Simulation summary

Calculations on Sr2Zn3Al5 in P-4m2 with PET-MAD-S 1.6 (machine-learned potential) yield a bulk modulus B0 of 56 GPa.

With PET-OMat-S (machine-learned potential), we obtain for GaAl2BAs4 in Pmm2 a bulk modulus B0 of 74 GPa.

With PET-OMat-S (machine-learned potential), we obtain for RbSrBi in P4/nmm a bulk modulus B0 of 13 GPa.

With DFT-PBEsol, we obtain for RaBe2AsP in Cmcm a bulk modulus B0 of 66 GPa.

Calculations on ZrHf2B6 in P6/mmm with PET-OMAD-S (machine-learned potential) yield a bulk modulus B0 of 228 GPa.

Calculations on Na3La2AcTe6 in C2/m with DFT-PBEsol yield a bulk modulus B0 of 28 GPa.

Calculations on Tl2SnCd2Te4 in C2/m with DFT-PBEsol yield a bulk modulus B0 of 26 GPa.

Calculations on Rb5AuO2Te in P4/mmm with DFT-PBEsol yield a bulk modulus B0 of 22 GPa.

With MACE-MPA-0 (machine-learned potential), we obtain for NbNiB in P-62m a bulk modulus B0 of 222 GPa.

Calculations on ordered ZnSiPSb0.5As0.5 in P1 with MACE-MPA-0 (machine-learned potential) yield a bulk modulus B0 of 73 GPa.

With PET-OMat-S (machine-learned potential), we obtain for CaZnAuAl in Cmc21 a bulk modulus B0 of 64 GPa.

Measurements on AlN (Fm-3m) find a bulk modulus of 295 GPa (powder, diamond anvil cell equation of state). Calculations on AlN in Fm-3m with AFQMC yield a bulk modulus B0 of 276 GPa.

With SevenNet-l3i5 (machine-learned potential), we obtain for TiAgCu in I4mm a bulk modulus B0 of 123 GPa.

With SevenNet-l3i5 (machine-learned potential), we obtain for ordered SnS0.2Te0.8 in C2/m a bulk modulus B0 of 41 GPa.

Calculations on K2AuBr2Cl2 in Cmmm with DFT-HSE06 yield a bulk modulus B0 of 12 GPa.

Calculations on In2SiGeO7 in P21 with MACE-MPA-0+D3(BJ) (machine-learned potential) yield a bulk modulus B0 of 126 GPa.

Calculations on NbNi2In in Fm-3m with DFT-PBEsol yield a bulk modulus B0 of 187 GPa.

Calculations on BaTiN2 in P4/nmm with PET-OMAD-S (machine-learned potential) yield a bulk modulus B0 of 107 GPa.

Calculations on ordered In0.2Al0.8N in Imm2 with DFT-PBEsol yield a bulk modulus B0 of 186 GPa.

With PET-MAD-S 1.6 (machine-learned potential), we obtain for BaMg2CdGa in I4mm a bulk modulus B0 of 34 GPa.

Calculations on Ca2Rh3Sb in R-3m with PET-OMAD-S (machine-learned potential) yield a bulk modulus B0 of 115 GPa.

Calculations on Ba3In2As4 in C2/c with MACE-MPA-0+D3(BJ) (machine-learned potential) yield a bulk modulus B0 of 42 GPa.

With MACE-MPA-0 (machine-learned potential), we obtain for K2Li2PbO4 in C2/m a bulk modulus B0 of 58 GPa.

Calculations on ordered Hf0.5Zr0.5CoAs in P-4m2 with PBEsol+U yield a bulk modulus B0 of 175 GPa.